CdPbO2, two-dimensional crystal, strained +1% along both in-plane axes; PBE+D3 (remark: doubtful); EA 2.36 eV
In3GaSbBi3 (Pmm2); PET-OMat-S (machine-learned potential); volume 29.8 Å³/atom
Ge3C (P3m1); PET-MAD-S 1.6 (machine-learned potential); isotropic shear modulus μ (Hill approximation) 59.38 GPa; VRH Young's modulus 147.4 GPa; second-order elastic constant C11 164.8 GPa; second-order elastic constant C12 49.14 GPa; second-order elastic constant C13 50.14 GPa; second-order elastic constant C33 236.7 GPa
rock-salt TiN (Fm-3m), -1.5% biaxial strain in the (001) plane; revPBE; volume 9.5 Å³/atom; vs experimental value: unstrained TiN (Fm-3m): volume = 9.51 Å³/atom (diffraction)